First-principles data

* In3Ga3P2Sb4 in Cm: hybrid DFT (HSE06) near-Fermi-level density of states (DOS, window half-width ≈ 0.4 eV) 0.045 states/eV per atom
* Sr2RhCoSi2 in P-4m2, no. 115: DFT (LDA) (remark: doubtful: it includes the strain energy of another functional's geometry) ΔHf -0.64 eV/atom
* Ti6ZnAl in Pm-3, no. 200: AM05 near-Fermi-level density of states (DOS, window half-width ≈ 0.4 eV) 1.246 states/eV per atom
* SrMnNiAs2 in I-4m2, no. 119, iron replacing manganese, 1-in-5 replacement: DFT (r2SCAN) near-Fermi-level density of states (DOS, window half-width ≈ 0.4 eV) 0.484 states/eV per atom, spin polarization near EF 46.62 %, total spin magnetic moment of the cell 16.01 Bohr magnetons, maximum site-projected spin moment 3.718 Bohr magnetons
* Pt2Au2Mg3Ag in R-3m: MACE-MPA-0 (machine-learned potential) ΔHf -0.39 eV/atom
* β-NaFeO2-type MgSiN2, rhenium replacing magnesium, Re doping level: 25%: r2SCAN0 (remark: doubtful: differences from other cells or methods may come from unequal k-meshes, smearings or other settings) maximum site-projected spin moment 0.481 Bohr magnetons
* Mg2Ga in P-62m, no. 189: PET-OMat-S (machine-learned potential) volume per atom 20.8 Å³ per atom; vs experimental value: Mg2Ga (P-62c): volume 20.15 Å³/atom (diffraction)
* BaSrAl4O8 in Imm2, neutral O interstitial, 28-atom cell: hybrid DFT (HSE06) computed largest spacing between adjacent energy levels near the Fermi level 6.117 eV, computed ε(lowest unoccupied) − ε(highest occupied) 6.117 eV
* VSCl in C2/m, no. 12, nanosheet, 1L: HSE12s magnetic moment per atom 0.67 μB per atom
* V3B2 in P4/mbm, no. 127, arsenic replacing vanadium (12-fold site), 1-in-18 replacement: DFT (PBEsol) near-Fermi-level density of states (DOS, window half-width ≈ 0.4 eV) 0.392 states/eV per atom
* SrCuBi in R3m, (11-20) surface, 9.1 Å film: DFT (r2SCAN) electron affinity (EA) 3.14 eV
* InAl3As3Sb in P3m1, no. 156, (11-20) slab, slab thickness = 4.2 Å: GAM ionization potential 5.31 eV
* CaTi2Ir3 in P4/mmm, no. 123: r2SCAN+SOC (remark: doubtful) near-Fermi-level density of states (DOS, window half-width ≈ 0.4 eV) 0.508 states/eV per atom
* In3GaSe2S2 in P3m1, no. 156, tin replacing indium (site 4 of 6), 1-in-18 replacement: r2SCAN+D3(BJ)-ATM (remark: doubtful) total spin magnetic moment of the cell 0.333 Bohr magnetons, maximum site-projected spin moment 0.050 Bohr magnetons
* BaNiSi, thin (001)-oriented layer, thickness ≈ 8 Å, indices referred to the ordered cell, Pb substituted for the outermost Si: hybrid DFT (HSE06) (remark: doubtful) work function 4.17 eV
* CoPtSi in F-43m: MACE-MPA-0 (machine-learned potential) ΔHf -0.52 eV/atom
* Be3CuS4 in P-43m, no. 215: DFT (PBEsol) ΔHf -0.82 eV/atom
* SrGeN2 in P21/c, neutral Ge interstitial, 32-atom cell: hybrid DFT (HSE06) maximum atomic displacement in the host lattice 1.282 Å
* NaLaFeWO6 in P21, no. 4, zirconium replacing lanthanum, 1-in-4 replacement: r2SCAN+rVV10 near-Fermi-level density of states (DOS, window half-width ≈ 0.4 eV) 0.165 states/eV per atom, spin polarization near EF -96.23 %, total spin magnetic moment of the cell 15 Bohr magnetons, maximum site-projected spin moment 3.532 Bohr magnetons
* La4Ir2Rh in C2/m, no. 12, (110) slab, slab thickness = 12.2 Å: DFT (r2SCAN) computed band-gap energy 0.00 eV
* CeCuOS in P4/nmm, (100) surface, 5.8 Å film: DFT (PBEsol) magnetic moment per atom 0.25 μB per atom
* Rb2PdH4 in I4/mmm, no. 139: DFT (r2SCAN) bulk modulus B 14 GPa
* HfTaSi in I4/mmm: TASK near-Fermi-level density of states (DOS, window half-width ≈ 0.2 eV) 0.355 states/eV per atom
* In2Al3PAs4 in Cm, no. 8, (010) slab, slab thickness = 4.1 Å: TM (remark: doubtful: it includes the strain energy of another functional's geometry) E_surf 0.64 J m⁻²
* SnGeS3 in P21/c, no. 14, nanosheet, 2L: rev-vdW-DF2 ionization potential 5.70 eV
* Sr2HfSnO6 in I4/m, no. 87: DFT (LDA) computed min. direct gap 4.018 eV
* YSc4Ir5 in P4/mmm, no. 123, (110) slab, slab thickness = 9.1 Å: hybrid DFT (HSE06) computed band-gap energy 0.00 eV
* cubic Laves phase NbCo2, calcium replacing niobium, 1-in-8 replacement: HSEsol near-Fermi-level density of states (DOS, window half-width ≈ 0.4 eV) 0.862 states/eV per atom
* In4GaAlP6 in P3m1, no. 156, neutral vacancy on the phosphorus sublattice (site 2 of 6), 48-atom supercell, elemental reference states: PET-OMat-S (machine-learned potential) E_form 1.98 eV
* Ba2GeP2 in P21/c, no. 14: SG4 computed largest spacing between adjacent energy levels near the Fermi level 0.516 eV, computed ε(lowest unoccupied) − ε(highest occupied) 0.516 eV
* YGaF6 in Fm-3m, no. 225: BLYP conduction-band effective mass 0.64 m_e
* YTiO3 in R3c, no. 161: HSEsol (remark: doubtful) computed band-gap energy 1.29 eV; vs experimental value: YTiO3 (Pnma): band gap 1.0 eV (Mott gap, approximate)